[r²SCAN] GeSe, free-standing 2D crystal, uniaxial strain of -2% in the sheet plane, transverse to the shortest primitive vector: electron affinity = 3.3 eV
[SCAN] Sn₂CuAu (space group No. 12), [001] axis strained uniaxially by -3%: volume = 20 Å³ per atom
[GGA-PBE] WZ InP: calculated smallest direct gap = 0.491 eV; vs observed: InP (P63mc): band gap 1.42 eV (nanostructure, 300 K, photoluminescence)
[GGA-PBE] K2NiF4-type SnBa₂O₄, -1.2% (001) biaxial strain (remark: without LO-TO splitting): highest zone-center phonon = 600 cm⁻¹